Calculated properties

formula & symmetry & system & measured & functional & result \\
\hline
Hf3NiSi4 & Pm & +2.25% biaxial strain in the (010) plane & - & r2SCAN meta-GGA & density of states within about 0.2 eV of the Fermi level 0.493 states/eV per atom \\
hexagonal niobium chromium carbide NbCr$_{2}$C$_{3}$ & P$\bar{6}$2m & at 10 GPa & - & r2SCAN+rVV10 & density of states within about 0.2 eV of the Fermi level 0.530 states/eV per atom \\
monoclinic Co-Cu compound CoCu & C2/m & - & - & MACE-MPA-0 (machine-learned potential) & shear modulus (Hill average) 69.01 GPa; Young's modulus (Hill average) 180.7 GPa; Poisson's ratio (Hill average) 0.309; longitudinal speed of sound in a polycrystal 5.302 km/s; transverse speed of sound in a polycrystal 2.788 km/s; elastic Debye temperature 411.8 K \\
orthorhombic Ca-Zn compound CaZn$_{2}$ & Imma & - & - & PBE+D3 & volume 20.5 Å³/atom \\
Zr4Sn2CN & P-3m1 & - & - & PET-OMat-S (machine-learned potential) & elastic constant C44 82.95 GPa \\
hcp Li & P63/mmc & -2% uniaxial strain along [11-20] & unstrained Li (P63/mmc): volume 21.34 Å³/atom (78 K, diffraction) & optB88-vdW & volume 19.6 Å³/atom \\
cubic barium yttrium niobium oxide Ba$_{2}$YNbO$_{6}$ & Fm$\bar{3}$m & - & - & DFT (PBE) & lowest optical phonon at the zone centre (negative if imaginary) -89.52 cm⁻¹ \\
AlTaO4 & Cmc21 & +0.75% biaxial strain in the (001) plane & unstrained AlTaO4 (alumotantite, Pbcn): density 7.47 g/cm³ & DFT (PBEsol) & lattice constant a 3.652 Å; lattice constant b 16.07 Å; lattice constant c 4.885 Å; density 6.302 g/cm³; mean distance to the nearest neighbour 1.844 Å; shortest distance from Al to its first shell of neighbours 1.804 Å \\